First-principles data

## Sn<sub>2</sub>SSe [#38], -3% biaxial strain in the (001) plane, other dimensions held
rev-vdW-DF2 results
remark: doubtful
calculated energy gap: 0.00 eV

## AgIn [#164], +3% biaxial strain in the (0001) plane
AM05 results
calculated energy gap: 0.00 eV

## NbMoCN [#156]
LAK results
calculated energy gap: 0.00 eV

## InGaAlN3 [Cm]
HSE06@PBE results
calculated energy gap: 2.40 eV

## Ti2CS2 [I4/mmm]
PBEsol results
calculated energy gap: 0.00 eV

## AgLaF4 [P-6m2]
PBE+D3(BJ) results
calculated energy gap: 2.70 eV

## LaSO [#64], +1.5% uniaxial strain along [100], other dimensions held
PBEsol results
calculated energy gap: 1.27 eV
experimental value: unstrained LaSO (Cmce): band gap = 2.56 eV (powder, diffuse reflectance)

## CdCoO2 [Cmmm]
r²SCAN results
calculated energy gap: 0.00 eV

## B20 NiSi, +2.4% uniaxial strain along [001]
r²SCAN results
calculated energy gap: 0.00 eV
experimental value: unstrained NiSi (Pnma): band gap = 0 eV (a metal, no gap)

## PtNi<sub>2</sub> [#10], +1.5% biaxial strain in the (001) plane, other dimensions held
PBEsol results
calculated energy gap: 0.00 eV

## SnSiO<sub>4</sub> [#216]
PBEsol results
calculated energy gap: 2.95 eV

## hexagonal ordered MoS₀.₅Se₀.₅Te [#187], 14% unlike-species pairs, P-6m2 ordering
r2SCAN+rVV10 results
calculated energy gap: 0.00 eV

## VMoCo<sub>2</sub>Si<sub>2</sub> [#115]
PBE results
calculated energy gap: 0.00 eV

## GeTe, 2D sheet
LAK results
calculated energy gap: 0.00 eV

## CdSeMoO<sub>6</sub>, 2D sheet, +0.5% biaxial strain in its plane
HSE06@PBE results
calculated energy gap: 5.06 eV

## NaCl-type CsBr, at 1 GPa
PBE results
calculated energy gap: 4.45 eV
experimental value: CsBr (CsCl type, Pm-3m) at ambient pressure: band gap = 7.3 eV (mostly low-temperature values)

## Ba<sub>2</sub>ZrTiO<sub>6</sub> [#123], -2% uniaxial strain along [001]
HSE06 results
calculated energy gap: 3.70 eV
experimental value: unstrained Ba2ZrTiO6 (alloy, Pm-3m): band gap = 3.3 eV (diffuse reflectance)

## Hf3Si3N8 [P-6]
LDA results
calculated energy gap: 2.35 eV

## rutile GeO2 [P42/mnm]
LDA results
calculated energy gap: 0.87 eV
experimental value: band gap = 4.68 eV (rutile)

## SrFI [#129]
GW (G0W0@PBE) results
calculated energy gap: 6.56 eV

## rock salt YAs
BLYP results
calculated energy gap: 0.00 eV

## WMoSeTe<sub>3</sub> [#156], -2% biaxial strain in the (0001) plane
HSE06@PBE results
calculated energy gap: 1.06 eV

## Mo<sub>2</sub>SSe<sub>3</sub>, 2D sheet, -1.6% biaxial strain in its plane
GFN1-xTB (tight binding) results
calculated energy gap: 1.53 eV

## CdPb<sub>5</sub>O<sub>6</sub>, 2D sheet, +1% uniaxial strain in its plane, at right angles to a shortest lattice vector, other dimensions held
HSE06@PBE results
calculated energy gap: 3.25 eV